HSE06 predicts that Ga3AlPSb3 (space group Cm) (+2% biaxial strain in the (010) plane, other dimensions held) has a theoretical E_gap of 0.54 eV.
PBEsol gives Ba2CdO3 (space group No. 71) a bulk modulus K of 81 GPa.
vdW-DF2 gives Ti2SiC (space group R3m) a formation energy from the elements of -0.65 eV atom⁻¹.
HSE06 predicts that ZnMoO4 (space group No. 15) has an atomic volume of 11.7 Å³/atom. As measured, ZnMoO4 (P-1) has a volume of 14.27 Å³/atom (diffraction).
PBEsol gives SrMn2Sb2 (space group P-3m1) (remark: not the ground state) an atomic volume of 24.9 Å³/atom.
DD-r2SCANH gives Mg2In2O5 (space group R3m) (-1.5% uniaxial strain along [0001]) a theoretical E_gap of 4.04 eV.
HSE06 predicts that K2CaCdBi2 (space group No. 115) has an atomic volume of 36.8 Å³/atom.
r2SCAN predicts that Ta3Ir2NiZnAl2 (space group No. 38) (remark: doubtful) has a room-temperature resistivity of 161.5 uOhm cm.
r2SCAN gives PdNi2Ge4 (space group No. 166) (+1.5% isotropic strain within the (0001) plane) an a-axis length of 3.867 Å, a lattice parameter c of 25.15 Å, a ρ of 7.868 g/cm^3, an average distance from each atom to its closest neighbor of 2.446 Å, a minimum first-shell distance around Ge of 2.387 Å and a longest Ge bond length in the first coordination shell of 2.992 Å.
PBEsol predicts that Ag2InGaF6 (space group No. 12) (cell parameters taken from Ag2AuGaF6) (remark: without LO-TO splitting) has a highest optical phonon frequency at Γ of 516 cm^-1.
HSE06 gives Gd3Rb2TlS6 (space group C2/m) an atomic volume of 27.7 Å³/atom.
HSE06 gives SrCa2NP (space group No. 123) a theoretical E_gap of 1.18 eV.
r2SCAN gives SnPAsO6 (space group No. 149) an atomic volume of 11.7 Å³/atom.
rev-vdW-DF2 gives Ag2HgSiSTe3 (space group Cm) an arithmetic mean of the Voigt and Reuss shear moduli of 10.19 GPa, an isotropic Young's modulus in the Voigt–Reuss–Hill (VRH) scheme of 27.52 GPa, a VRH Poisson's ratio of 0.351, a polycrystalline longitudinal sound velocity of 2.718 km/s and a shear sound speed (polycrystalline) of 1.304 km/s.
rSCAN predicts that NiRh2Al3 (space group No. 164) has a DOS near EF (about ±0.2 eV) of 0.605 states/eV per atom.
r2SCAN gives rocksalt BaO (space group No. 225) (under 1 GPa pressure) an a-axis length of 5.519 Å, a ρ of 6.059 g/cm^3, an average distance from each atom to its closest neighbor of 2.759 Å, a minimum first-shell distance around O of 2.759 Å, a longest O bond length in the first coordination shell of 2.759 Å and a volume change of -1.273 %. As measured, BaO (Fm-3m) at ambient pressure has a = 5.52 Å. As measured, BaO (cubic, Fm-3m) at ambient pressure has a density of 5.992 g/cm³ (single crystal, 298 K).